Simulation summary

PBEsol run on La4Os12Ir3As49 (R-3, No. 148), H interstitial (H_i) finished: E_b of one added H atom = -0.89 eV, ΔV_rel(H_i) = 4.6 Å^3, change in total magnetic moment of the cell on adding one H atom = 0.00 μ_B
r2SCAN run on Hf2Ti6C3N4 (P4332) finished: shear modulus = 162 GPa, Young modulus = 394 GPa
r2SCAN+rVV10 run on Rb2Ca3Si4Te4O24 (R-3, No. 148) finished: theoretical VBM–CBM gap = 4.18 eV
r2SCAN run on Na3H5Se4O16 (P-1, No. 2) finished: heat of formation = -1.05 eV per atom
r2SCAN+rVV10 run on lanthanum niobate (P2_1/c, No. 14) finished: incompressibility = 135 GPa [experiment: LaNbO4 (C2/c): bulk modulus = 111 GPa (high-pressure study to 3.3 GPa)]
r2SCAN0 run on Cs3Ta2As4O12Cl (P21/m) finished: theoretical VBM–CBM gap = 5.41 eV
HSE06 run on NaAgGa2O4 (P2_1, No. 4) finished: theoretical smallest direct band-gap energy E_g,dir = 2.71 eV, theoretical electronic band gap E_g with SOC included = 2.51 eV, mass per unit volume = 5.12 g cm⁻³, decomposition energy ΔE_d (compound minus competing phases) = 20 meV/atom
HSEsol run on Cs16Ag7Bi8RhCl48 (Fm-3m, No. 225) (remark: the magnetic order is undecided) finished: magnetization M = 0.03 μB per atom
r2SCAN run on SrNiCu4(131) (Cmmm, No. 65), without spin polarization finished: work function = 3.38 eV
r2SCAN run on titanium dioxide (Cmcm, No. 63) finished: heat of formation = -3.26 eV per atom [experiment: TiO2 (rutile, P42/mnm): formation enthalpy = -944 kJ/mol (298 K)]
r2SCAN run on CsHf3N4 (P-6m2, No. 187) finished: incompressibility = 160 GPa
r2SCAN run on Y2ThRu (Pnma, No. 62) finished: mass per unit volume = 7.58 g cm⁻³, decomposition energy ΔE_d (compound minus competing phases) = -41 meV/atom, crystal binding energy relative to isolated atoms = 5.48 eV per atom, density of states at the Fermi level = 0.86 per eV per atom
r2SCAN run on RhPtP (F-43m) finished: shear modulus = 44 GPa, Young modulus = 123 GPa
r2SCAN run on Ta2MnAl3 (R-3m), (10-11) surface finished: specific surface energy = 2.14 J/m2
r2SCAN run on Mo3As (P4/nmm) finished: incompressibility = 170 GPa
r2SCAN run on BiZnCl4 (P4/nnc, No. 126) finished: magnetization M = 0.00 μB per atom